Calculated properties

According to diffusion Monte Carlo on cohesion (with LDA's fixed nodes, against r²SCAN+rVV10), orthorhombic Rb2Te2 (Pbam, orthorhombic) has a change in cohesive energy on going from DFT to diffusion QMC of -0.03 eV per atom.
At the r2SCAN level, tetragonal ZnBeGe2N4 (I-42m, tetragonal) shows a shear modulus of 130 GPa and a Young's modulus of 322 GPa.
According to r²SCAN+rVV10, monoclinic Cd2Sn2Sb3P (C2, monoclinic) has a crystal density of 5.60 g/cm³, an energy relative to competing phases of 17 meV atom⁻¹ and a cohesive energy (E_coh) of 2.75 eV per atom.
According to a learned potential, quasi-harmonic to first order, on a structure that the potential relaxed and DFT didn't, triclinic Hf7TiO16 (P1, triclinic) has a MLIP-predicted CLTE at T = 300 K, averaged over the three axes of 8.2 10⁻⁶/K, a mean α_L (ML potential, 300–1000 K) of 9.5 10⁻⁶/K, a mean Grüneisen constant at 300 K using a machine-learned force field of 1.52 and a thermal pressure coefficient αK_T at 300 K (MLIP) of 4.29 MPa/K.
According to r2SCAN, cubic Fe6Al2B(311) surface (Fm-3m, cubic) has an E_vac − E_F of 4.47 eV.
According to r²SCAN+rVV10, RbZnBi (P63/mmc) has a volume per atom of 35.1 A^3/atom.
At the r2SCAN level, Zr2FeCo3 (R-3m) shows a crystal density of 8.05 g/cm³, an energy relative to competing phases of 68 meV atom⁻¹, a cohesive energy (E_coh) of 5.25 eV per atom and an electronic density of states at the Fermi level N(E_F) of 0.73 per eV per atom.
According to r2SCAN, Ca3VN3 (Cmcm) has a bulk modulus K of 94 GPa.
According to r²SCAN+U, triclinic V9O17 (P-1, triclinic) (remark: not an altermagnet) has a transport spin polarization for the optimal current direction of 0.00 %, a maximum altermagnetic splitting ΔE_max of 0.00 eV and an average altermagnetic spin splitting of 0.000 eV.
Experiment gives NaNiO2 (C2/m) an ordered moment of 1 μB (monoclinic Jahn-Teller distorted layered structure, powder, for Ni, neutron diffraction). At the r²SCAN+U level, monoclinic sodium nickel oxide shows a maximum atomic magnetic moment μ_max of 0.99 Bohr magnetons, a J_s of 0.00 T and an energy of the lowest non-ferromagnetic order relative to the ferromagnetic state of -4.3 meV per magnetic atom.
According to evGW0, Hf3SiO8 (I-42m) has a calculated band gap of 7.18 eV.
According to r2SCAN, monoclinic YSb3Te6(10-1) surface (P21/m, monoclinic) has an E_surf of 0.11 J m-2.
According to HSE06, AlSiO3 (P-31m) has a calculated band gap of 6.82 eV.
According to r2SCAN, hexagonal Rb2Se2 (P-62m, hexagonal) has a crystal density of 3.46 g/cm³, an energy relative to competing phases of -35 meV atom⁻¹ and a cohesive energy (E_coh) of 2.75 eV per atom.
According to r2SCAN, triclinic Na4WO5 (P-1, triclinic) has a calculated band gap of 3.93 eV.
At the r2SCAN level, Sc2BiAs (P63/mmc) shows a magnetic moment per atom of 0.00 μB per atom.
When LaBi2O4Cl (P21/c) is measured, the band gap is 2.79 eV (powder, optical absorption edge). At the HSE06 level, monoclinic LaBi2O4Cl (P21/c, monoclinic) shows a calculated band gap of 3.46 eV.
At the r2SCAN level, orthorhombic La4SiO2 (Cmcm, orthorhombic) shows a shear modulus of 42 GPa and a Young's modulus of 107 GPa.
According to HSE06+D3, orthorhombic GaAlTeS2 (Cmc21, orthorhombic) has a magnetic moment per atom of 0.00 μB per atom.
At the r²SCAN+rVV10 level, the (120) surface of Hf5Te4 (I4/m) shows an E_surf of 0.93 J m-2.
According to r²SCAN+rVV10, rhombohedral SnGe3Te4(11-20) surface (R3m, rhombohedral) has an E_surf of 0.42 J m-2.
At the r2SCAN level, orthorhombic SrRhGe2 (Cmcm, orthorhombic) shows a bulk modulus K of 85 GPa.
At the HSE06 level, trigonal Sc2V4O9 (P-3c1, trigonal) shows a volume per atom of 10.6 A^3/atom.
According to r2SCAN, tetragonal BaCu4O4 (P4/nbm, tetragonal) has an ε at σ_max in tension of 7 % and a theoretical tensile strength along c of 4.20 GPa.
At the r2SCAN level, the (301) surface of Ce2Rh4Pt2B (I4/mmm) shows an E_surf of 1.91 J m-2.
According to r2SCAN, orthorhombic MoCoAs(111) surface (Pnma, orthorhombic) has an E_vac − E_F of 4.34 eV.
At the r²SCAN+U level, tetragonal NiTaO4 (I41md, tetragonal) shows a bulk modulus K of 190 GPa.
According to r2SCAN, CaTb3Mn4O12 (Pm) (remark: 4f moments left out) has an energy of the lowest non-ferromagnetic order relative to the ferromagnetic state of 48 meV per magnetic atom.
According to PBEsol, the (001) surface of ZrTaN (P4/nmm) has an E_surf of 1.91 J m-2.
According to r²SCAN+rVV10, the (100) surface of alpha-ScO(OH) (Pnma) has an E_surf of 1.00 J m-2.
According to r²SCAN+rVV10, tetragonal MgRuSn4 (I4/mcm, tetragonal) has a formation energy of -0.21 eV per atom.
According to HSE06, tetragonal MgInGaTe4 (I-4, tetragonal) has a calculated smallest direct gap of 2.16 eV and a calculated band-gap energy (incl. SOC) of 1.85 eV.